DFT results

1. PbIBr in Pnma: HSE06 computed E_g^dir 3.54 eV
2. GeTe in R-3m: r²SCAN+rVV10 formation enthalpy -0.07 eV/atom [experimental value: GeTe (R3m): formation enthalpy -33.5 kJ/mol]
3. IrSbTe in P213: r²SCAN+rVV10 formation enthalpy -0.49 eV/atom
4. Cs3RhH4 in I4/mmm: r²SCAN net magnetization 0.00 Bohr magnetons per atom
5. ScSF in P4/nmm, no spin: GGA-PBE bulk modulus B_0 117 GPa
6. Na3Mg2PCl4 in R-3m: G₀W₀@r²SCAN, before the exciton one-shot GW bandgap before subtracting the exciton binding energy 4.24 eV
7. HgIn2Se4 in I-4: a Pourbaix diagram (r²SCAN+rVV10, with tabulated energies of ions and oxides) peak proportion of atoms other than oxygen and hydrogen passing into solution or the gas phase in the −0.7 to 0.7 V window at pH 1 86 %, volume of oxygen-bearing solid products relative to the original volume at the maximum Pourbaix decomposition energy (pH 1, −0.7 to 0.7 V) 0.0, largest thermodynamic driving force for aqueous decomposition at pH 1 over the −0.7 to 0.7 V potential window 0.58 eV/atom
8. gadolinium palladium silicide GdPd2Si2 in I4/mmm: GGA-PBE largest atomic magnetic moment 7.00 Bohr magnetons, spontaneous magnetization 0.00 T, absolute spin polarisation at the Fermi level 0.0 %, energy by which FM order is favored over the best competing order -6 meV per magnetic atom
9. ordered Mg0.75Zn0.25Ag in I4/mmm: r²SCAN mass density 6.85 g/cm3, E_compound − E_competing phases 5 meV atom⁻¹, cohesive energy 2.43 eV/atom, total density of states (TDOS) at E_F 0.28 per eV per atom
10. rubidium lutetium hafnium oxide RbLuHf2O6 in P-3m1: HSE06 computed E_g^dir 5.73 eV, mass density 8.90 g/cm3, E_compound − E_competing phases 118 meV atom⁻¹
11. K3Mg2B11P14 in P21: r²SCAN+rVV10 computed E_g^dir 1.20 eV
12. gold chromium telluride AuCrTe4 in P2/m: r²SCAN formation enthalpy -0.26 eV/atom
13. powellite (MoCaO4): HSE06 computed E_g^dir 5.07 eV, mass density 4.22 g/cm3 [experimental value: band gap 4.5 eV (tetragonal scheelite, single crystal, optical absorption), density 4.35 g/cm³ (tetragonal, 298 K)]
14. gadolinium cadmium germanide Gd2CdGe2 in P4/mbm: r²SCAN mass density 8.30 g/cm3, E_compound − E_competing phases -44 meV atom⁻¹, cohesive energy 4.15 eV/atom, total density of states (TDOS) at E_F 0.29 per eV per atom
15. lead technetium oxide PbTcO3 in Imma: r²SCAN computed E_g 1.34 eV
16. calcium rhodium germanide Ca2Rh2Ge in Fdd2: r²SCAN net magnetization 0.00 Bohr magnetons per atom
17. NaTcO5P in Pna21: r²SCAN formation enthalpy -2.06 eV/atom
18. NaSbO2 in I-4: GGA-PBE computed E_g^dir 3.19 eV
19. La3Al intermetallic in I-4: r²SCAN net magnetization 0.09 Bohr magnetons per atom
20. bismuth cobalt iron oxide Bi2CoFeO6 in P2/c: r²SCAN+U mass density 7.42 g/cm3, E_compound − E_competing phases 62 meV atom⁻¹
21. LuRhZn intermetallic in Pnma: r²SCAN net magnetization 0.00 Bohr magnetons per atom
22. Pb3I5Cl in P2/m: GGA-PBE net magnetization 0.00 Bohr magnetons per atom
23. Mn3MgNCl5 in P-1: r²SCAN+U+rVV10 largest atomic magnetic moment 4.05 Bohr magnetons, spontaneous magnetization 0.00 T, energy by which FM order is favored over the best competing order -169.5 meV per magnetic atom
24. Sr9P5N12 in C2/m: HSE06 computed E_g 1.75 eV